First-principles data

MACE-MPA-0 (machine-learned potential) predicts that ordered Cd0.5Zn0.5S0.5Se0.5 [Pmc21, orthorhombic] has a volume per atom of 24.9 Å³ per atom. PET-OMat-S (machine-learned potential) gives ordered AlP0.2As0.8 [R3m, rhombohedral] (-1% equibiaxial strain in (0001)) a volume per atom of 22.6 Å³ per atom. r²SCAN predicts that PbAl2TiO6 [I-42m, tetragonal] has a volume per atom of 10.1 Å³ per atom. PET-OMat-S (machine-learned potential) predicts that RbNiF3 [Pm-3m] has a volume per atom of 14.1 Å³ per atom. Measurements on RbNiF3 (P63/mmc) find a volume of 14.10 Å³/atom (diffraction). PBE predicts that face-centered cubic Rh has a volume per atom of 14.1 Å³ per atom. In experiments on it, the volume is 13.75 Å³/atom (diffraction). rVV10 gives CaB6 [Pm-3m, cubic] a volume per atom of 10.1 Å³ per atom. As measured, it has a volume of 10.21 Å³/atom (diffraction). PET-OMat-S+D3(BJ) (machine-learned potential) gives MoSeTe [R3m, rhombohedral] a volume per atom of 21.8 Å³ per atom. vdW-DF-cx gives rock-salt PbSe [Fm-3m, cubic] a volume per atom of 29.3 Å³ per atom. Experimentally, it has a volume of 28.71 Å³/atom (diffraction). BLYP gives Ni2Ge [P63/mmc] (+1% biaxial strain in the (0001) plane) a volume per atom of 12.9 Å³ per atom. MACE-MPA-0 (machine-learned potential) gives ScZnTlC2 [P-4m2] a volume per atom of 16.4 Å³ per atom. RPBE predicts that alpha-LiAlO2 [R-3m] (-1.5% uniaxial strain along [0001]) has a volume per atom of 8.4 Å³ per atom. When unstrained LiAlO2 (P41212) is measured, the volume is 10.52 Å³/atom (diffraction). rigid-ion Morse (force field) predicts that rock-salt MgO (+1.5% axial strain in the [111] direction) has a volume per atom of 9.6 Å³ per atom. In the lab, unstrained MgO (Fm-3m) shows a volume of 9.34 Å³/atom (diffraction). LDA predicts that orthorhombic NiGe [Pnma] has a volume per atom of 12.7 Å³ per atom. When it is measured, the volume is 13.40 Å³/atom (diffraction). PBE gives NiV2S4 [C2/m, monoclinic] a volume per atom of 14.8 Å³ per atom. PBEsol predicts that Mo3InTe3 [P63/m, hexagonal] (+0.5% equibiaxial strain in (11-20)) has a volume per atom of 24.7 Å³ per atom. vdW-DF-C09 gives Ba2NbPbO6 [P4/mmm, tetragonal] a volume per atom of 15.4 Å³ per atom. PBE gives GeSn5N8 [Pm] a volume per atom of 16.2 Å³ per atom. r²SCAN predicts that WMo2N3 [P-3m1, trigonal] (+1% axial strain in the [0001] direction) has a volume per atom of 10.1 Å³ per atom. MACE-MPA-0 (machine-learned potential) predicts that KFeSe2 [C2/c, monoclinic] (remark: doubtful: it relaxed to a cell whose proportions differ from the given one's by over 8%) has a volume per atom of 27.0 Å³ per atom. LDA gives NiAgCu2 [I-4m2, tetragonal] a volume per atom of 12.0 Å³ per atom. r²SCAN predicts that α-CsSnI3 (+0.8% axial strain in the [001] direction) has a volume per atom of 49.0 Å³ per atom. In the lab, unstrained CsSnI3 (Pnma) shows a volume of 43.59 Å³/atom (300 K, diffraction). PBE+D3(BJ) predicts that rock-salt ZnO [Fm-3m] (-1.6% biaxial strain in the (001) plane) has a volume per atom of 9.9 Å³ per atom. As measured, unstrained ZnO (P63mc) has a volume of 11.90 Å³/atom (293 K, diffraction). PBE+D3(BJ) gives In5GaSe5S [P3m1, trigonal] a volume per atom of 28.0 Å³ per atom. PET-MAD-S 1.6 (machine-learned potential) gives Sc4CdPb [P-6m2, hexagonal] (+2% axial strain in the [1-100] direction) a volume per atom of 23.3 Å³ per atom. PBEsol predicts that SrPbCuO3 [Imm2] (at 2.5 GPa) has a volume per atom of 14.2 Å³ per atom. LDA gives ordered In0.5Ga0.5SbN2 [Pm, monoclinic] a volume per atom of 16.1 Å³ per atom. PBEsol gives fct FePt a volume per atom of 13.4 Å³ per atom. Measurements on FePt (P4/mmm) find a volume of 13.80 Å³/atom (diffraction). PBE gives Ti2MnOs [Fm-3m, cubic] (under an applied pressure of 4.5 GPa) a volume per atom of 13.8 Å³ per atom. PET-MAD-S 1.6 (machine-learned potential) predicts that ordered Zr0.5Ti0.5Si0.5Ge0.5 [Pmmm, orthorhombic] (+2% axial strain in the [001] direction) has a volume per atom of 17.2 Å³ per atom. CHGNet 0.3.0 (machine-learned potential) gives HgS [P63mc] a volume per atom of 27.0 Å³ per atom. In experiments on HgS (F-43m), the volume is 25.05 Å³/atom (diffraction). PBE predicts that Sn7Si [P3m1] (+0.75% biaxial strain in the (10-10) plane) has a volume per atom of 34.8 Å³ per atom. PBE gives TiMo [Cmmm, orthorhombic] (-0.5% equibiaxial strain in (001)) a volume per atom of 15.9 Å³ per atom.